rev-vdW-DF2 predicts that tetragonal ordered CrSe₀.₅Te₀.₅ (No. 99) (under uniaxial strain of +2.4% in the [100] direction, other dimensions fixed) has a net magnetization of 0.16 μB per atom. r²SCAN gives trigonal ordered Mg₀.₅Cd₀.₂₅Zn₀.₂₅O (No. 156) (ordered P3m1 structure with 40% unlike-atom pairs) an energy difference ΔE with respect to the P3m1 arrangement having 20% dissimilar-atom pairs of 0.233 meV atom⁻¹. Measurements on unstrained Co0.5Pd0.5 (alloy, Fm-3m) find an ordered moment of 1.97 μB (for Co, magnetic diffuse neutron scattering). WC predicts that rhombohedral CoPd (No. 166) ((10-10)-plane biaxial strain: +0.75%) has a DOS within ~0.2 eV of E_F of 1.115 states/eV per atom, an average electron speed at the Fermi level of 3.508 10⁵ m/s, a spin polarisation near the Fermi level of -74.09 % and a maximum site-projected spin moment of 1.934 μB. HSE06@PBE predicts that MgCd2HgTe4 (Pm) has a calculated E_gap of 1.43 eV. HSE06@PBE gives cubic ordered Mg₀.₇₅Cd₀.₂₅S (No. 215) a calculated minimum direct band gap of 3.592 eV. LAK predicts that rhombohedral InN₅Sc₂Y₂ (No. 160) ((11-20)-plane biaxial strain: -4.5%) has a m_h* (harmonic average over directions) of 0.827 mₑ. PBE predicts that tetragonal MnO₂SSr (No. 123) (remark: doubtful: it includes the strain energy of another functional's geometry) has a formation energy per atom of -1.59 eV per atom. PBEsol predicts that ZnSiN2 (P3m1) (-1% uniaxial strain along [0001]) has a lattice constant a of 3.050 Å, a unit-cell parameter c of 5.158 Å, a theoretical density of 4.853 g/cm3, an average nearest-neighbor distance of 1.778 Å, a minimum first-shell distance around Si of 1.652 Å and a d_max from Si to its first coordination shell of 1.652 Å. PBEsol gives monoclinic B₂BaS₄ (No. 9) ((100)-plane biaxial strain: +1.2%) a d_max from Ba to its first coordination shell of 3.430 Å and an out-of-plane strain normal to (100) of -1.272 %. LDA gives cubic ordered ZnTe₀.₇₅Se₀.₂₅ (No. 215) (remark: without LO-TO splitting) a highest-frequency Γ mode without LO–TO splitting of 201 cm^-1. LDA predicts that orthorhombic GaIn₂SeTe₂ (No. 71) (at a pressure of 1 GPa) has a volume per atom of 25.3 Å3/atom. PBEsol predicts that cubic lithium antimonide (No. 225) (remark: without LO-TO splitting) has a highest-frequency Γ mode without LO–TO splitting of 344 cm^-1. PBEsol gives orthorhombic Al₃AsPSb (No. 44) a theoretical density of 3.557 g/cm3, an average nearest-neighbor distance of 2.468 Å, a lattice constant a of 4.084 Å, a lattice parameter b of 4.086 Å, a unit-cell parameter c of 17.27 Å and an Al-site bond length averaged over the 4 nearest neighbours of 2.501 Å. SevenNet-0 (machine-learned potential) predicts that Ni2SSe (P3m1) (remark: without LO-TO splitting) has a highest-frequency Γ mode without LO–TO splitting of 351 cm^-1. r²SCAN predicts that tetragonal calcium carbide (No. 139) has a lowest optical-branch frequency at the BZ center (negative for an imaginary mode) of 232.3 cm^-1. LDA gives rhombohedral N₇TiZr₆ (No. 166) ((0001)-plane biaxial strain: +0.5%) a calculated E_gap of 0.00 eV. PBEsol gives rhombohedral Al₅As₅B₂Sb₂ (No. 160) an average electron effective mass of 0.39 mₑ. Measurements on unstrained SiC (F-43m) find a volume of 10.35 Å³/atom (diffraction). r²SCAN predicts that 3C-SiC (F-43m) (+1% uniaxial strain along [001]) has a volume per atom of 10.4 Å3/atom. PBEsol gives monoclinic Br₃Rb₄Sb₃ (No. 8) (remark: doubtful) a DOS within ~0.2 eV of E_F of 0.277 states/eV per atom. r2SCAN+rVV10 predicts that orthorhombic FeMn₅Sn₂ (No. 38) (in the unit cell of Mn₅FeGe₂) has a DOS within ~0.2 eV of E_F of 0.695 states/eV per atom, a spin polarisation near the Fermi level of -31.05 % and a maximum site-projected spin moment of 3.335 μB. PET-OMat-S (machine-learned potential) predicts that Cd5HgSTe5 (Cm) has a volume per atom of 34.6 Å3/atom. Experimentally, CsHSO4 (P21/c) has a = 7.781, b = 8.147, c = 7.722 Å (single crystal, single-crystal X-ray diffraction, on the paper's own axes). Experimentally, unstrained CsHSO4 (P21/c) has a density of 3.352 g/cm³ (289 K). PBE predicts that monoclinic cesium hydrogen sulfate (No. 14) ((100)-plane biaxial strain: -1.5%) has a lattice constant a of 8.452 Å, a lattice parameter b of 5.895 Å, a unit-cell parameter c of 11.14 Å, a theoretical density of 3.153 g/cm3, an average nearest-neighbor distance of 1.584 Å and a minimum first-shell distance around O of 1.031 Å. PET-OMat-S (machine-learned potential) gives rhombohedral Al₃Ga₄P₇ (No. 160) ((0001)-plane biaxial strain: +2%) a volume per atom of 21.5 Å3/atom. PBE gives Al6Ga2P7N (Cm) (remark: doubtful: the result may have an error that comes from the set-up or the analysis) a d_max from Al to its first coordination shell of 2.364 Å. PBE+D3(BJ) gives trigonal ordered AlTe₀.₂₅Se₀.₅S₀.₂₅ (No. 156) a m_h* (harmonic average over directions) of 0.311 mₑ. r²SCAN predicts that monoclinic Cr₄MgMn₇O₁₆ (No. 5) has a maximum site-projected spin moment of 4.460 μB. PBE predicts that tetragonal CHfNTi (No. 123) (-1.6% [001] uniaxial strain) has a DOS within ~0.2 eV of E_F of 0.304 states/eV per atom, an average electron speed at the Fermi level of 6.468 10⁵ m/s, a total energy per atom referenced to zero strain of 5.246 meV atom⁻¹ and an applied uniaxial stress (σ > 0 for tension) of -9.630 GPa. r²SCAN gives trigonal cobalt pernitride (No. 164) a DOS within ~0.2 eV of E_F of 0.829 states/eV per atom and an average electron speed at the Fermi level of 3.348 10⁵ m/s. HSE06@PBE predicts that monoclinic AuLiO₂ (No. 15) has a calculated E_gap of 2.81 eV. Experimentally, SrMnO3 (Pm-3m) has an ordered moment of 2.6 μB (cubic perovskite, for Mn). PBEsol gives cubic strontium manganite (No. 221) (remark: not the ground state) a maximum site-projected spin moment of 2.604 μB and an energy per atom referenced to the P63/mmc structure of 35.14 meV atom⁻¹. PBE gives cubic AlScZr₂ (No. 225) a volume per atom of 21.1 Å3/atom. PBEsol predicts that tetragonal O₁₂Pb₂SnSr₂Ti₂Zr (No. 107) ((110)-plane biaxial strain: -2%) has a lattice constant a of 5.635 Å, a unit-cell parameter c of 15.95 Å, a theoretical density of 7.131 g/cm3, an average nearest-neighbor distance of 2.081 Å, a minimum first-shell distance around Ti of 1.812 Å and a d_max from Ti to its first coordination shell of 2.029 Å.